Simulation summary

Te4O11F2 [C2] by r²SCAN -> cell volume per atom 11 A^3/atom
CrPSe4 [C2/m, No. 12] by r2SCAN+rVV10 -> cell volume per atom 23 A^3/atom
AgF6Ni [P-1, No. 2] by r2SCAN+U -> cell volume per atom 12 A^3/atom
Hf2Ni [Pnma, No. 62] by r²SCAN -> cell volume per atom 18 A^3/atom; vs experiment: Hf2Ni (I4/mcm): volume = 17.95 Å³/atom (diffraction)
LaSe3 [Pm-3m, No. 221] by GGA-PBE -> cell volume per atom 24 A^3/atom
AgCo3CrS5 [R3m] by r²SCAN -> cell volume per atom 19 A^3/atom
AgF8W [P21, No. 4] by r2SCAN+U -> cell volume per atom 16 A^3/atom
Ir4WZr [P4/mmm, No. 123] by r²SCAN -> cell volume per atom 15 A^3/atom
AlLiNi [Fdd2, No. 43] by r²SCAN -> cell volume per atom 12 A^3/atom
CuMn3O4 [R3m] by r²SCAN -> cell volume per atom 12 A^3/atom
ZnBeS2 [Pmc21] by GGA-PBE -> cell volume per atom 17 A^3/atom
H3LaO3 [Imm2, No. 44] by r2SCAN+D4 -> cell volume per atom 10 A^3/atom
H3La [Fm-3m, No. 225] by r²SCAN -> cell volume per atom 11 A^3/atom
Ca4Ni7In6 [Im-3m] by r²SCAN -> cell volume per atom 19 A^3/atom
CPtSc [P42/mmc, No. 131] by r²SCAN -> cell volume per atom 15 A^3/atom
Cl4O4S3 [P1, No. 1] by rev-vdW-DF2 -> cell volume per atom 23 A^3/atom